Computed values

Compound  Symmetry  System  Method  Remark  Result  lab value
CaB₄O₇ (calcium tetraborate)  P2₁/c, monoclinic  -  HSE06+D3  -  calculated Eg^dir 7.68 eV  -
chalcopyrite silver gallium selenide  -  -  HSE06+D3  -  formation energy -0.53 eV per atom  formation enthalpy -239.4 kJ/mol (298 K, EMF)
Nd₃Ni₁₃B₂  P6/mmm, hexagonal  -  MS2  in its own antiferromagnetic order; 4f moments left out  net magnetization 0.00 μB per atom  Nd3Ni13B2 (phase not stated): saturation moment per atom 0.381 μB (4.2 K, at 9 T)
Cs₂HfF₆ (cesium hexafluorohafnate)  P3̄m1, trigonal  -  PET-OMAD, harmonic, on a structure that the potential relaxed and DFT didn't  without LO-TO splitting  top zone-centre optical mode 571 cm⁻¹  -
tetragonal pentavanadium trisilicide  -  -  HSEsol  -  V spin magnetic moment ms 0.00 μ_B  -
BaTi₅O₁₁ (barium pentatitanate)  P2₁/c, monoclinic  -  PBE  -  volume per atom 12.2 Å^3/atom  volume 11.77 Å³/atom (diffraction)
LaSbS₂Br₂  P2₁/c, monoclinic  -  BLYP  it relaxed far from the starting structure  formation energy -1.37 eV per atom  -
vacancy-ordered double perovskite rubidium hexabromotellurate  -  -  HSE06+D3  -  volume per atom 33.2 Å^3/atom  -
Cd₃As₂ (cadmium arsenide)  I4₁/acd, tetragonal  -  OFR2  -  volume per atom 25.2 Å^3/atom  volume 25.36 Å³/atom (100 K, diffraction)
Th3P4-type hafnium(IV) nitride  -  -  PBE+D3  -  volume per atom 10.6 Å^3/atom  volume 10.75 Å³/atom (diffraction)
mullite-type Bi₂Ga₄O₉  -  -  HSE06  -  calculated energy band gap 4.32 eV  band gap 2.75 eV (powder)
hexagonal vanadium diboride  -  -  revPBE+D3  -  volume per atom 7.5 Å^3/atom  volume 7.82 Å³/atom (diffraction)
BiMg₂VO₆  Pnma, orthorhombic  -  BLYP  -  formation energy -2.44 eV per atom  -
NaCl-type silver fluoride  -  -  optB88-vdW  -  formation energy -1.05 eV per atom  formation enthalpy -205 kJ/mol (at 298 K, from a thermochemical table)
zinc-blende beryllium sulfide  F4̄3m, cubic  structure relaxed at the r²SCAN level  G0W0 from PBE  -  calculated Eg^dir 7.30 eV  -
beta-K2SO4-type barium orthosilicate  -  -  HSEsol  -  calculated Eg^dir 6.45 eV  -
YCl₃ (yttrium chloride)  C2/m, monoclinic  -  PET-MAD (a learned potential that was trained on r²SCAN), at its own relaxed structure and not DFT's  -  formation energy -2.64 eV per atom  formation enthalpy -1012.1 kJ/mol (single crystal, 298 K)
calcite-type cobalt carbonate  -  -  B3LYP  -  volume per atom 9.7 Å^3/atom  volume 9.37 Å³/atom (diffraction)
frankdicksonite (barium fluoride)  -  -  rev-vdW-DF2  -  isotropic modulus of rigidity 24.6 GPa; Young's modulus (isotropic average) 64.6 GPa; orientation-averaged Poisson's ratio 0.316; elastic stiffness constant C11 91.1 GPa; elastic stiffness constant C12 42.1 GPa; elastic stiffness constant C13 42.1 GPa  shear modulus 25.1 GPa (fluorite), Young's modulus 65 GPa (cubic, 293 K, polycrystal average from single-crystal data), Poisson's ratio 0.309 (fluorite, 298 K, Hill average, pulse superposition), C11 89.1 GPa (single crystal, 300 K, adiabatic), C12 41.57 GPa (single crystal, 298 K)
MgNi3C  Pm-3m  -  B3LYP  -  volume per atom 11.1 Å^3/atom  -
alpha-sodium hexafluoroaluminate  -  -  PBEsol  -  volume per atom 11.8 Å^3/atom  volume 11.79 Å³/atom (295 K, diffraction)
rutile manganese(II) fluoride  P4₂/mnm, tetragonal  -  PBEsol  -  volume per atom 12.8 Å^3/atom  volume 13.10 Å³/atom (diffraction)
WCl4  C2/m  -  LDA  -  a 11.347 angstrom; cell length b 6.343 angstrom; length of lattice vector c 7.942 angstrom; β angle 131.65 degrees  a = 11.782, b = 6.475, c = 8.062 Å (single crystal, single-crystal X-ray diffraction, on the paper's own axes)
zero-dimensional perovskite tetracesium lead hexabromide  R3̄c, rhombohedral  -  MS2  -  volume per atom 43.6 Å^3/atom  volume 42.74 Å³/atom (293 K, diffraction)
Ba₂ZnSi₂O₇  C2/c, monoclinic  -  BLYP  -  formation energy -2.84 eV per atom  -
Fe₂B₂O₅ (iron pyroborate)  P1̄, triclinic  -  HSEsol  -  Fe spin magnetic moment ms 3.41 μ_B  -
high-temperature monoclinic Bi₂MoO₆  -  -  BLYP  it relaxed far from the starting structure; of the electrons alone, at long wavelengths  refraction index 2.21; optical anisotropy Δn 0.0144  -
TlCr5Se8  C2/m  -  r²SCAN0  -  formation energy -0.96 eV per atom  -
pyrophanite (manganese titanate)  -  -  PET-OMat, harmonic, on a structure that the potential relaxed and DFT didn't  without LO-TO splitting  top zone-centre optical mode 652 cm⁻¹  highest zone-centre phonon 684 cm⁻¹ (ilmenite, ceramic, 300 K, Raman spectroscopy)
cristobalite-type boron phosphate  I4̄, tetragonal  -  r²SCANh  -  a 4.342 angstrom; length of lattice vector c 6.644 angstrom  a = 4.338, c = 6.651 Å (tetragonal, ordered low-cristobalite superstructure, 293 K, powder X-ray diffraction with LaB6 standard)
Pd₂Si (palladium silicide)  P6̄2m, hexagonal  -  revPBE  -  volume per atom 14.6 Å^3/atom  volume 13.94 Å³/atom (diffraction)
half-Heusler TiPtSn  F4̄3m, cubic  -  vdW-DF2  -  formation energy -0.70 eV per atom  -